DFT results

formula & space group & case & functional & result & lab value \\
\hline
SiAs2 & I-4, #82 & - & r2SCAN+rVV10 & E_form 0.03 eV/atom & SiAs2 (Pbam): formation enthalpy = -11.1 kJ/mol, or -0.03835 eV/atom (298 K, direct synthesis drop calorimetry) \\
Rb2Pb2TeSe2 & C2/c, #15 & - & HSE06 & computed lowest direct bandgap 1.72 eV & - \\
CuFe3S5 & P21, #4 & transition: Néel & r2SCAN & magnetic disordering energy 181 meV per spin; fraction of the local moment magnitude retained in the spin-disordered state 102 %; pressure change ΔP induced by magnetic disorder 1.3 GPa & - \\
Co3GaSnS2 & R-3m, #166 & - & PBE & volumetric mass density 6.84 g/cm3; E_hull (compound itself excluded from the hull) 22 meV per atom; atomization energy per atom 4.21 eV/atom; Fermi-level density of states 0.13 per eV per atom & - \\